Calculated properties

SrCaNCl (R3m) (+3.6% biaxial strain in the (0001) plane, other dimensions held) was studied in HSE06@PBE, where its calculated direct gap E_g,dir equals 3.143 eV.
Within PBEsol, antifluorite potassium telluride is found to have a calculated direct gap E_g,dir of 2.219 eV.
Within LDA (VWN), wurtzite LiF (P63mc) (-1% biaxial strain in the (0001) plane) is found to have a calculated direct gap E_g,dir of 7.537 eV. As measured, unstrained LiF (NaCl structure, Fm-3m) has a band gap of 13.6 eV.
Within B3LYP, O4Sc2Zn (Fd-3m, cubic) is found to have a calculated direct gap E_g,dir of 5.209 eV.
Within PBE, GaInTe2 (I222, orthorhombic) (+2% biaxial strain in (100), no Poisson relaxation) is found to have a calculated direct gap E_g,dir of 0.183 eV.
Within PBE, Cs2O6IBr (Cm) (-3% biaxial strain in the (001) plane) is found to have a calculated direct gap E_g,dir of 2.891 eV.
O8RhSr4Ta (C2/m, monoclinic) (+6.75% shear deformation between [100] and [010]) was studied in PBEsol (remark: doubtful: the gap is so narrow that the bands may be crossed or inverted), where its calculated direct gap E_g,dir equals 0.776 eV.
MoSeTe (P63mc, hexagonal) (4 GPa) was studied in LDA, where its calculated direct gap E_g,dir equals 1.222 eV.
In3O6Sc (R3, rhombohedral) (+1% [11-20] uniaxial strain) was studied in PBEsol, where its calculated direct gap E_g,dir equals 2.346 eV.
Within GW (G₀W₀@PBE), AlBN2 (P3m1) (+1.5% shear strain between [1-100] and [11-20]) is found to have a calculated direct gap E_g,dir of 6.464 eV.
Cd2O6SSe (Pm, monoclinic) was studied in HSE06@PBE, where its calculated direct gap E_g,dir equals 4.679 eV.
Within HSE06, a two-dimensional crystal of InScTe3 is found to have a calculated direct gap E_g,dir of 1.122 eV.
hexagonal yttrium orthoaluminate (P63/mmc, hexagonal) (-2.4% axial strain along [1-100] at fixed cross-section) was studied in TPSS, where its calculated direct gap E_g,dir equals 4.366 eV.
Within HSE06@PBE, S2SeZn3 (P3m1, trigonal) is found to have a calculated direct gap E_g,dir of 2.670 eV.
O6SnSr2Ti (P4/mmm, tetragonal) was studied in HSE06, where its calculated direct gap E_g,dir equals 3.791 eV.
gamma-triphosphorus pentanitride (-3.6% [001] uniaxial strain) was studied in optB88-vdW, where its calculated direct gap E_g,dir equals 3.167 eV.
Within HSE06@PBE, Hf3ZrO8 (Amm2) (-2.4% uniaxial strain along [010]) is found to have a calculated direct gap E_g,dir of 6.438 eV.
cubic barium zirconate ((001) biaxial strain, ε = +1.5%) was studied in GW (G₀W₀@PBEsol), where its calculated direct gap E_g,dir equals 4.885 eV. In experiments on unstrained BaZrO3 (cubic perovskite, Pm-3m), the smallest direct gap is 5.3 eV (Gamma-Gamma).
Within HSE06@PBE, wurtzite aluminum antimonide is found to have a calculated direct gap E_g,dir of 1.498 eV. Experimentally, AlSb (F-43m) has a smallest direct gap of 2.32 eV.
hexagonal potassium bismuthide (P63/mmc, hexagonal) was studied in PBEsol (remark: doubtful: the gap is so narrow that the bands may be crossed or inverted), where its calculated direct gap E_g,dir equals 0.096 eV.
Within PBE, TlAlCl4 (thallium tetrachloroaluminate) (I4/mcm, tetragonal) is found to have a calculated direct gap E_g,dir of 3.601 eV.
cubic hafnium oxide was studied in PBE0@PBE, where its calculated direct gap E_g,dir equals 6.235 eV. In experiments on HfO2 (phase not stated), the smallest direct gap is 5.9 eV.
Within PW91, Ca2SeTe (R-3m, rhombohedral) ((10-10) biaxial strain, ε = -3%) is found to have a calculated direct gap E_g,dir of 2.230 eV.
Ba2InNbO6 (barium indium niobate) (P4/mmm, tetragonal) ((001) biaxial strain, ε = +3%) was studied in HSE03, where its calculated direct gap E_g,dir equals 2.389 eV.
Within WC, SrIBr (strontium bromide iodide) (P4/nmm, tetragonal) (1.5 GPa) is found to have a calculated direct gap E_g,dir of 3.089 eV. In experiments on SrIBr (Pnma) at ambient pressure, the optical gap is 5.7 eV (78 K).
Within PBE+D4, CsGaS2-mC16 (C2/c) (+0.5% uniaxial strain along [010]) is found to have a calculated direct gap E_g,dir of 3.110 eV.
Within WC, Pb5S3Se2 (R-3m, rhombohedral) is found to have a calculated direct gap E_g,dir of 0.167 eV.
CdO4Zn3 (Cm, monoclinic) (at the lattice parameters of MgZn3O4) was studied in HSE06@PBE, where its calculated direct gap E_g,dir equals 2.084 eV. As measured, CdO4Zn3 (alloy, P63mc) has a band gap of 2.46 eV (film, near-band-edge luminescence).
Within HSE06@PBE, K2TaNbO6 (R3m) is found to have a calculated direct gap E_g,dir of 4.076 eV.
Within PBE, Cs2Pd2PtS4 (Fmmm, orthorhombic) is found to have a calculated direct gap E_g,dir of 1.315 eV.
Within HSEsol, MgO2Zn (P3m1, trigonal) is found to have a calculated direct gap E_g,dir of 3.418 eV. Experimentally, MgO2Zn (alloy, P63mc) has a band gap of 4.5 eV (film).
GeSi3 (R3m) was studied in GW (G₀W₀@PBE), where its calculated direct gap E_g,dir equals 1.768 eV.